DFT results

- SnS [P63/mmc]: MACE-MPA-0 (machine-learned potential) cell volume per atom 25.4 Å3/atom; vs experimental value: SnS (Pnma): volume = 24.31 Å³/atom (diffraction)
- Mn<sub>2</sub>Cl<sub>2</sub>BrI [Cm, no. 8], spin-parallel state: r2SCAN+rVV10 cell volume per atom 26.2 Å3/atom
- Sc<sub>4</sub>RuCu<sub>2</sub>Zn intermetallic [R-3m, no. 166]: PBEsol cell volume per atom 16.7 Å3/atom
- palladium silicide Pd<sub>2</sub>Si<sub>3</sub> [P6<sub>3</sub>/mmc, no. 194]: HSE06 cell volume per atom 15.6 Å3/atom
- L12 TiPd3 [Pm-3m], -2.4% biaxial strain in the (111) plane: r²SCAN cell volume per atom 14.3 Å3/atom; vs experimental value: unstrained TiPd3 (Pm-3m): volume = 13.94 Å³/atom (diffraction)
- Ni<sub>2</sub>AgCu<sub>5</sub> intermetallic [Pmm2, no. 25]: PBEsol cell volume per atom 11.7 Å3/atom
- C<sub>14</sub>H<sub>4</sub>I<sub>6</sub>N<sub>4</sub> [P-1, no. 2]: optPBE-vdW cell volume per atom 19.2 Å3/atom
- La<sub>2</sub>Ni<sub>2</sub>In intermetallic [P4/mbm, no. 127], (100)-plane biaxial strain: +2.4%: MACE-MPA-0 (machine-learned potential) cell volume per atom 23.2 Å3/atom
- NdPt<sub>2</sub>SiGe [I4mm, no. 107]: r²SCAN (remark: doubtful: the cell isn't fully relaxed) cell volume per atom 18.4 Å3/atom
- orthorhombic ZrAl4GeSe10 [No. 38]: SevenNet-0 (machine-learned potential) cell volume per atom 25.1 Å3/atom
- HfTaGaC [P-3m1]: r²SCAN cell volume per atom 15.1 Å3/atom
- Ga<sub>6</sub>AlBN<sub>4</sub>As<sub>4</sub> [P1, no. 1]: PBEsol cell volume per atom 15.5 Å3/atom